Simulation summary

Task: estimate the GGA-PBE result for SnSiO4 [P21] (+4.5% uniaxial strain along [010]).
Answer: electron effective mass m* 0.61 mₑ

Task: estimate the GGA-PBEsol result for cuprite Cu2O (+2% uniaxial strain along [110], other dimensions held).
Answer: electron effective mass m* 0.94 mₑ
When unstrained Cu2O (cuprite, Pn-3m) is measured, the electron mass is 1 m_e (single crystal, 1.2 K, magneto-absorption up to 32 T with exciton level fit).

Task: estimate the GGA-PBE result for orthorhombic CdHgZnS3 [No. 44] (+6.75% shear strain between [001] and [100]).
Answer: electron effective mass m* 0.08 mₑ

Task: estimate the LDA result for tetragonal ordered CdTe0.5S0.5 [No. 115] (remark: doubtful: the gap is so narrow that the bands may be inverted).
Answer: electron effective mass m* 0.03 mₑ

Task: estimate the LDA result for rhombohedral Cs2CdSeSO6 [No. 160] (at 4.5 GPa).
Answer: electron effective mass m* 0.66 mₑ

Q: What does GGA-PBE give for hexagonal CdTe (+3% biaxial strain in the (0001) plane, other dimensions held)?
A: The electron effective mass m* is 0.04 mₑ.
When unstrained CdTe (F-43m) is measured, the electron mass is 0.096 m_e (298 K, density-of-states).

Task: estimate the PBE+U result for tetragonal BaSnHf2O6 [No. 123] (remark: doubtful).
Answer: electron effective mass m* 0.85 mₑ

Task: estimate the r²SCAN result for ZrTi3O8 [P-4m2] (-2.4% biaxial strain in the (110) plane).
Answer: electron effective mass m* 0.70 mₑ